r2SCAN meta-GGA run on RbBe2F5 in C2 finished: n for E ∥ (θ = 1° from z, φ = 0° from x) = 1.354, refractive index nb (E ∥ b) = 1.356, n for E ∥ (θ = 89° from z, φ = 180° from x) = 1.360; vs experiment: RbBe2F5 (phase not stated): refractive index 1.332 (mean index)
r2SCAN meta-GGA run on BaGe4O9 in P321 finished: ordinary refractive index = 1.807, nc = 1.786; vs experiment: refractive index 1.797 (at 589 nm, in the basal plane, polarizing microscope), refractive index 1.783 (at 589 nm, along c, polarizing microscope)
r2SCAN meta-GGA run on AlGaMgTe₂Se₂ in C2 finished: n for E ∥ (θ = 68° from z, φ = 0° from x) = 2.485, n for E ∥ (θ = 22° from z, φ = 180° from x) = 2.520, refractive index nb (E ∥ b) = 2.525
r2SCAN meta-GGA run on TiCaTeO₆ in P312 finished: ordinary refractive index = 2.082, nc = 1.752